RPA@r2SCAN gives Ca3CdO4 (space group Pmmm, No. 47) a ΔH_f of -2.8 eV/atom.

HSE06@PBE predicts that Sr2SiCN4 (space group C2/m) has a computed bandgap energy of 2.7 eV.

EAM (force field) predicts that TaWMo3 (space group Cm, No. 8) ((001) plane strained biaxially by -3.6%) has a cell volume per atom of 16 Å3/atom.

r2SCAN+D4 gives HgF (space group F-43m, No. 216) (remark: doubtful: it includes the strain energy of another functional's geometry) a total energy with respect to the I4/mmm structure of 465.2 meV/atom.

r2SCAN+rVV10 predicts that TaPdTe4 (space group Cm, No. 8) ((100) plane strained biaxially by -0.5%) has an average DOS within approximately ±0.2 eV of the Fermi level of 0.542 states/eV per atom, an E(ε) − E(0) of 0.423 meV/atom and a direction-averaged in-plane stress σ_ip (positive for tension) of -0.497 GPa.

r2SCAN gives CrPt6Au (space group P4/mmm, No. 123) (spin-polarized, FM) a cell volume per atom of 15 Å3/atom.

PET-MAD-S 1.6+D3(BJ) (machine-learned potential) predicts that RbKSc2S4 (space group P-6m2, No. 187) has an incompressibility of 54 GPa.

PBEsol gives Ta2W3C2N3 (space group Amm2, No. 38) ((010) plane strained biaxially by -4.5%) a cell volume per atom of 10 Å3/atom.

SG4 gives B4NP2As (space group P3m1, No. 156) an arithmetic mean of the Voigt and Reuss shear moduli of 74.88 GPa, an isotropic Young's modulus in the Voigt–Reuss–Hill (VRH) scheme of 197.3 GPa, an elastic stiffness coefficient c11 of 287.6 GPa, an elastic stiffness coefficient c12 of 170.2 GPa, an elastic stiffness coefficient c13 of 49.76 GPa and an elastic stiffness coefficient c33 of 517.6 GPa.

HSE06 gives SrPbZr3O8 (space group Cm) a computed lowest direct bandgap of 4.924 eV.

r2SCAN predicts that WCrNi6 (space group Pmm2, No. 25) (uniaxial strain ε = -2% along [010]) has an average DOS within approximately ±0.4 eV of the Fermi level of 0.820 states/eV per atom and a maximum site-projected spin moment of 2.567 μ_B.

PBEsol predicts that Zr3AlC (space group Pm-3m, No. 221) ((001) plane strained biaxially by +1%) has an average DOS within approximately ±0.2 eV of the Fermi level of 0.456 states/eV per atom, an E(ε) − E(0) of 3.295 meV/atom and a direction-averaged in-plane stress σ_ip (positive for tension) of 3.199 GPa.

r2SCAN+SOC gives MnPt4Pd3 (space group I4/mmm) an average DOS within approximately ±0.2 eV of the Fermi level of 1.010 states/eV per atom, a maximum site-projected spin moment of 3.994 μ_B and a highest atom-resolved orbital moment m_L in absolute value of 0.018 μ_B.

optPBE-vdW gives SeTe (space group C2/m, No. 12) ((001) plane strained biaxially by +2%, remaining dimensions unchanged) a computed bandgap energy of 0.0 eV. As measured, unstrained Se0.5Te0.5 (alloy, P3121) has an optical gap of 0.75 eV (approximate, nominal composition, optical absorption).

HSE06 gives hexagonal Y2O3 (space group P-3m1, No. 164) (uniaxial strain ε = -1.2% along [1-100]) a lattice parameter a of 3.620 Å, a unit-cell parameter c of 5.852 Å, a mass density of 5.589 g cm⁻³, an average nearest-neighbor distance of 2.251 Å, a minimum first-shell coordination distance d_min of Y of 2.187 Å and a maximum first-shell bond length around yttrium of 2.586 Å. Measurements on unstrained Y2O3 (cubic, Ia-3) find a density of 5.03 g/cm³ (X-ray density).

r2SCAN gives YAsO4 (space group P2_1/c, No. 14) an incompressibility of 178 GPa. When YAsO4 (zircon, I41/amd) is measured, the bulk modulus is 142 GPa (powder, 300 K, high-pressure XRD).

r2SCAN predicts that La2CuO4 (space group Cmce) has a cell volume per atom of 14 Å3/atom. In experiments on La2CuO4 (Cmce), the volume is 13.58 Å³/atom (diffraction).

r2SCAN predicts that LaAuCuGa2 (space group P4/nmm, No. 129) ((001) plane strained biaxially by -0.5%) has a cell volume per atom of 19 Å3/atom.

SevenNet-0 (machine-learned potential) gives Y3Zn2Ga (space group P-3m1, No. 164) an incompressibility of 63 GPa.

r2SCAN predicts that La4CuO7 (space group C2/m, No. 12) (uniaxial strain ε = +0.8% along [100]) has a lattice parameter a of 13.45 Å, a b of 4.035 Å, a unit-cell parameter c of 9.223 Å, a mass density of 6.673 g cm⁻³, an average nearest-neighbor distance of 2.199 Å and a minimum first-shell coordination distance d_min of O of 1.912 Å.

GFN1-xTB (tight binding) gives NbS2 (space group Pa-3, No. 205) a cell volume per atom of 17 Å3/atom.

EAM (force field) gives Co7Pt (space group Fm-3m) (+2% biaxial strain in the (001) plane) an E(ε) − E(0) of 3.091 meV/atom and a direction-averaged in-plane stress σ_ip (positive for tension) of 1.983 GPa.

r2SCAN gives TiRuAl5 (space group P4/mmm, No. 123) a lattice parameter a of 4.114 Å, a unit-cell parameter c of 6.621 Å, a mass density of 4.207 g cm⁻³, an average nearest-neighbor distance of 2.574 Å, a minimum first-shell coordination distance d_min of Ru of 2.472 Å and a maximum first-shell bond length around ruthenium of 2.472 Å.

LDA predicts that Cd3Hg3S2Te4 (space group P3m1, No. 156) has a computed bandgap energy of 0.0 eV.